Computed values

| Formula | Space group | Case | Functional | Remark | Computed bandgap energy [eV] | lab value |
|---|---|---|---|---|---|---|
| GeSi3O8 | C2/m | - | GW (G0W0@PBEsol) | - | 6.77 | - |
| tetragonal Al₅As₂P₃ | I4̄m2, no. 119 | - | DFT-PBEsol | - | 1.32 | - |
| GaAl5P3As3 | Cm | - | PBE0@PBE | - | 2.76 | - |
| tetragonal magnesium titanate | P4mm, no. 99 | - | GW (G0W0@PBE) | - | 4.52 | MgTiO3 (R-3): band gap = 3.7 eV (298 K) |
| tetragonal pentamolybdenum trisilicide | I4/mcm, no. 140 | under biaxial strain of +1% in the (001) plane | AM05 | - | 0.00 | unstrained Mo5Si3 (I4/mcm): band gap = 0 eV (metallic, no gap) |
| GaAl2PAs2 | P3m1 | at 2 GPa | HSE06@PBE | - | 1.88 | - |
| trigonal CdSSeZn | P3m1, no. 156 | - | HSE06@PBE | - | 1.66 | Cd0.5Zn0.5S0.5Se0.5 (wurtzite, P63mc): band gap = 2.45 eV (film, 300 K, optical transmission) |
| demicheleite-(Cl) (bismuth sulfochloride) | Pnma, no. 62 | +3% strain applied along the [010] axis | PBE+D3 | - | 1.63 | unstrained BiSCl (Pnma): band gap = 1.89 eV (experimental value quoted from Springer Materials) |
| trigonal Ge₇Pb | P3m1, no. 156 | +2.4% strain applied along the [11̄00] axis | DFT-PBEsol | - | 0.00 | - |
| CdSn3S2Se2 | R-3m | +0.5% biaxial strain in the (0001) plane | DFT-PBEsol | - | 0.00 | - |
| tetragonal Ag₃IrTi₄ | P4/mmm, no. 123 | - | SCAN | - | 0.00 | - |
| orthorhombic In₂O₈PV | Amm2, no. 38 | +3.6% biaxial strain in (001), no Poisson relaxation | DFT-PBEsol | - | 2.51 | - |
| SnGeSi2O8 | C2 | +2% biaxial strain in the (010) plane, other dimensions held | PBE0@PBE | - | 6.13 | - |
| γ-silicon nitride | Fd3̄m, no. 227 | - | HSE06@PBE | - | 4.75 | band gap = 5.05 eV |
| hexagonal N₅Ta₄V | P6̄m2, no. 187 | under biaxial strain of -0.8% in the (0001) plane | DFT-PBE | - | 0.00 | - |
| tetragonal CoFe₆Mn | P4/mmm, no. 123 | P4/mmm-ordered, unlike-pair fraction 100% | DFT-PBE | - | 0.00 | - |
| triclinic GeN₄O₂Si₂Ti | P1, no. 1 | - | HSEsol | - | 4.01 | - |
| rhombohedral Ba₂BiO₆Ta | R3̄, no. 148 | under biaxial strain of +2% in the (0001) plane | HSE06@PBE | - | 3.60 | Ba2BiO6Ta (R-3): band gap = 3.2 eV (film, 40 nm, optical absorption) |
| orthorhombic NbPtS₂Se₂ | Imm2, no. 44 | - | DFT-PBEsol | - | 0.00 | - |
| trigonal AlBN₂ | P3m1, no. 156 | - | GW (G0W0@PBE) | - | 5.53 | - |
| PbSnSe2 | R-3m | - | r2SCAN+rVV10 | - | 0.00 | - |
| CuAuTe | Cmcm | - | DFT-PBEsol | - | 0.00 | - |
| AsP | - | sheet | HSE06@PBE | - | 1.15 | - |
| rhombohedral C₅PbSi₄ | R3m, no. 160 | - | DFT-HSE06 | - | 0.99 | - |
| rhombohedral Pd₂Pt₃ | R3̄m, no. 166 | using the Pd₂Ni₃ cell parameters | DFT-PBE | - | 0.00 | - |
| rhombohedral Li₈O₆Zr | R3̄, no. 148 | - | DFT (LDA) | - | 4.87 | - |
| InGa2As2Sb | Imm2 | +2% biaxial strain in the (001) plane | DFT-PBE | - | 0.00 | - |
| In2Sn2O7 | Fd-3m | - | DFT-PBE | - | 0.26 | - |
| monoclinic Ge₂Sb₂Se₂Te₃ | Cm, no. 8 | +1% strain applied along the [100] axis | DFT-PBEsol | doubtful: the gap is so narrow that the bands may be crossed or inverted | 0.05 | - |
| monoclinic GePd₂Pt₂Si | Cm, no. 8 | - | rev-vdW-DF2 | - | 0.00 | - |
| monoclinic BaCaCd₄Sb₄ | P2/m, no. 10 | +1.5% strain applied along the [010] axis | DFT-PBE | - | 0.00 | - |
| AgCuS | Cmcm | -1.5% biaxial strain in the (001) plane | WC | doubtful: the gap is so narrow that the bands may be crossed or inverted | 0.14 | unstrained AgCuS (room-temperature orthorhombic (beta), Cmc21): band gap = 0.9 eV (optical diffuse reflectance) |